When a two-dimensional (2D) nanosheet of WO2 (tungsten dioxide) in P63/mmc, hexagonal (3 layers) is calculated with rev-vdW-DF2, the energy of cleavage is 0.3 J/m2.
When a (001)-oriented tetragonal lithium indium oxide surface (4.6 Å film) is calculated with DFT (PBE) (remark: doubtful: it includes the strain energy of another functional's geometry), the surface energy per unit area is 0.7 J/m2.
We ran DFT (PBEsol) on tetragonal scheelite BiVO4 in I41/a and found that its average volume per atom is 13 A^3/atom. When BiVO4 (Pbcn) is measured, the volume is 13.44 Å³/atom (diffraction).
When a two-dimensional (2D) nanosheet of CaH4CdO4 in P2/m, monoclinic (1 layer) is calculated with PBE+D3(BJ), the formation energy per atom is -1.5 eV atom⁻¹.
When H substituting for F in Cs3AlF6 in Fm-3m (1 in 24) is calculated with SevenNet-0 (machine-learned potential), the substitutional energy is 4.9 eV.
We ran PET-OMAD-S+D3(BJ) (machine-learned potential) on a two-dimensional (2D) nanosheet of LaOI (lanthanum oxyiodide) in P4/nmm, tetragonal (2 layers) and found that its energy of cleavage is 0.5 J/m2.
When bismuth on the tin site (BiSn) (site 1 of 2) in Li3Ag3Sn2 in Pmm2, orthorhombic (1 in 8) is calculated with DFT (PBE), the unit-cell edge length a is 4.799 angstrom, the b is 6.160 angstrom, the c-axis lattice parameter is 5.037 angstrom, the average distance from the dopant site to its 12 nearest neighbors is 3.029 angstrom and the volumetric strain based on volume per atom is 1.231 %.
We ran r2SCAN meta-GGA on the (111) facet of vacancy-ordered double perovskite cesium hexachlorotungstate(IV) in Fm-3m, cubic (6.1 Å film) and found that its calculated VBM–CBM gap is 0.0 eV.
We ran revTPSS on a two-dimensional (2D) nanosheet of Mg3CdI8 (remark: doubtful: it includes the strain energy of another functional's geometry) and found that its formation energy per atom is -1.1 eV atom⁻¹.
When a (010)-oriented TaNbAsP surface in Imm2, orthorhombic (3.4 Å film) is calculated with DFT (PBEsol) (remark: doubtful: it includes the strain energy of another functional's geometry), the surface energy per unit area is 2.1 J/m2.
When a neutral vacant tin site (VSn) in a sheet of ZrSnSe4 (36-atom cell) is calculated with DFT (PBE), the E_vac − E_CBM is 5.6 eV.
We ran rev-vdW-DF2 on Hf4CN2 in I-4m2 and found that its DOS within ~0.4 eV of E_F is 0.489 states/eV per atom.
We ran DFT (PBEsol) on a sheet of Hf3S2Se2Te2 and found that its work function φ is 5.0 eV.
We ran r2SCAN meta-GGA on a neutral nitrogen interstitial (N_i) in HfTa3C4 in R-3m, rhombohedral (under +3% of biaxial strain in the (111) plane, 32-atom cell, from the pure elements) (remark: doubtful: it includes the strain energy of another functional's geometry) and found that its ΔE_f is 2.2 eV.
When Si2CGe in R3m, rhombohedral (under +0.5% of biaxial strain in the (0001) plane (on the ordered crystal's own axes)) is calculated with DFT (PBE), the DOS within ~0.4 eV of E_F is 0.199 states/eV per atom.
When a neutral Ge vacancy (site 3 of 3) in Ge3Si5 in P3m1 (32-atom cell) is calculated with DFT (PBEsol), the mean radial shift ⟨Δr⟩ of the defect's first neighbours (negative if inward) is -0.136 angstrom and the largest displacement of a host atom is 0.424 angstrom.